orthorhombic ordered Ga0.75Al0.25N (Amm2, orthorhombic), +1.5% [001] uniaxial strain by PBEsol on HSE06 bands with spin–orbit coupling -> electron mobility at 300 K (mean over directions) 1624 cm²/(V s), electron mobility at 300 K (along the stress) 1595 cm²/(V s), electron mobility at 300 K (across the stress, on average) 1639 cm²/(V s), hole mobility at 300 K (mean over directions) 103.8 cm²/(V s), hole mobility at 300 K (along the stress) 76.93 cm²/(V s), hole mobility at 300 K (across the stress, on average) 117.2 cm²/(V s); vs experiment: Ga0.75Al0.25N (alloy, amorphous): electron mobility = 63.1 cm²/(V s) (film, 4.6e+10 carriers per cm³, Hall mobility, undoped, pulsed laser deposited)
trigonal CoBi2O6 (P-31m, trigonal) by r²SCAN (remark: without LO-TO splitting) -> top optical phonon 510 cm-1
tetragonal ordered Cd0.5Zn0.5GeBi2 (I-4, tetragonal), (001) plane strained biaxially by -4.5% by rSCAN -> density of states within about 0.2 eV of the Fermi level 0.102 states/eV per atom
V3Cu (Pm-3n) by r²SCAN -> volume 13 Å³/atom
GaB3N3P (R3m) by HSE -> theoretical band gap 0.8 eV
orthorhombic CsCoS2 (Immm, orthorhombic) by GGA-PBEsol -> density of states within about 0.4 eV of the Fermi level 0.777 states/eV per atom, spin polarisation near the Fermi level -11.49 %, largest spin moment on one atom 0.455 μB
tetragonal Ca2Li2SeTeF2 (P4mm, tetragonal) by HISS -> mean electron mass 0.36 m_e
monoclinic InGa6P4Sb3 (Cm, monoclinic) by GGA-PBEsol -> energy of formation -0.2 eV/atom
tetragonal Cd2ZnSe2Te (I-4m2, tetragonal) by PET-OMat-S (machine-learned potential) -> bulk modulus 44 GPa
rhombohedral NbZrCN (R3m, rhombohedral) by r²SCAN -> lowest optical phonon at the zone centre (negative if imaginary) 149.3 cm⁻¹
triclinic NaAlSnTe3Se (P1, triclinic) by DFT-LDA -> theoretical band gap 1.1 eV
rhombohedral ordered In0.6Ga0.4As0.2Sb0.8 (R3m, rhombohedral), -2.25% uniaxial deformation along [0001], cell otherwise fixed by SOGGA -> energy relative to the unstrained cell 4.721 meV/atom, uniaxial stress, positive in tension -2.162 GPa
tetragonal V4WC4 (I4/m, tetragonal) by PET-OMAD-S (machine-learned potential) -> lowest optical phonon at the zone centre (negative if imaginary) 75.52 cm⁻¹
tetragonal Ag3IrAu2 (P4/mmm, tetragonal) by r²SCAN+rVV10+SOC -> density of states within about 0.2 eV of the Fermi level 0.511 states/eV per atom
orthorhombic CaB2Se4 (Cccm, orthorhombic), at the lattice parameters of CaB2S4 by HISS+SOC -> theoretical band gap 2.3 eV
MnP-type nickel monosilicide, -2% [100] uniaxial strain by r²SCAN -> lattice constant a 5.033 Å, lattice constant b 3.382 Å, lattice constant c 5.556 Å, density 6.096 g/cm³, mean distance to the nearest neighbour 2.258 Å, shortest distance from Ni to its first shell of neighbours 2.258 Å; vs experiment: NiSi (orthorhombic Pnma): a = 5.178, b = 3.331 Å (Pnma setting, powder XRD, on the paper's own axes); unstrained NiSi (B31 (MnP type), Pnma): density = 5.86 g/cm³
monoclinic Rb2HOBr (P2_1/m, monoclinic), -0.5% [001] uniaxial strain by rev-vdW-DF2 -> theoretical band gap 3.3 eV
rhombohedral In3Al4Sb7 (R3m, rhombohedral) by HISS+SOC (remark: doubtful) -> mean electron mass 0.21 m_e
tetragonal calcium magnesium dioxide (P4/nmm, tetragonal) by SevenNet-l3i5 (machine-learned potential) -> volume 13 Å³/atom
rhombohedral CdSnSSe (R-3m, rhombohedral), at the lattice parameters of PbSnSSe by r²SCAN -> mean distance to the nearest neighbour 2.954 Å, mean distance from the Cd site to its 6 nearest neighbours 2.929 Å
rhombohedral TlBiSTe (R3m, rhombohedral) by PET-OMAD-S (machine-learned potential) -> volume 30 Å³/atom
CaZnSn (P63mc), at 1.5 GPa by HSE (remark: without LO-TO splitting) -> top optical phonon 232 cm-1
rhombohedral Cs2AgI (R3m, rhombohedral) by GGA-PBEsol -> energy of formation -0.7 eV/atom
orthorhombic Ca2ThS4 (Cmmm, orthorhombic) by HSE -> theoretical band gap 3.3 eV
trigonal K3Ta2BiO9 (P-3m1, trigonal), (0001) plane strained biaxially by +0.75% by HSE -> theoretical smallest direct gap 3.344 eV, energy relative to the unstrained cell 1.550 meV/atom, mean in-plane stress, positive in tension 2.508 GPa
SbP5 (Cm) by HSE06+D3(BJ) (remark: doubtful: it includes the strain energy of another functional's geometry) -> energy of formation 0.1 eV/atom
hexagonal Mo2GaC (P-6m2, hexagonal) by GGA-PBEsol (remark: without LO-TO splitting) -> top optical phonon 671 cm-1
cubic LiTiPtAl (F-43m, cubic) by GGA-PBEsol -> energy of formation -0.9 eV/atom
orthorhombic HfNb3Sn2 (Amm2, orthorhombic) by HSE -> theoretical band gap 0.0 eV
tetragonal Na2AuH5 (I4mm, tetragonal) by GGA-PBEsol (remark: without LO-TO splitting) -> top optical phonon 2015 cm-1
triclinic In5SnBi2SbTe (P1, triclinic) by r²SCAN -> energy of formation -0.2 eV/atom
monoclinic KNa2TlBr2Cl2 (P2/m, monoclinic) by TASK -> mean electron mass 0.91 m_e